Simulation summary

hybrid DFT (HSE06) gives Al₂PtRu₂Ti (Cmmm) a lowest zone-centre optic mode frequency (negative when imaginary) of 123.1 1/cm.
DFT (r2SCAN) predicts that AgAlSc (P6̄m2) has a V/N of 18.8 A^3/atom.
Measurements on CuCrO2 (R-3m) at ambient pressure find an ordered moment of 2.8 μB (single crystal, for Cr, 5 K, neutron diffraction). DFT-LDA predicts that copper(I) chromite (CuCrO₂) (Cmcm) (at 3 GPa) has a max. atomic spin moment ms of 2.797 Bohr magnetons.
DFT (PBEsol) predicts that AlCuGaO₄ (Imma) has a V/N of 9.9 A^3/atom.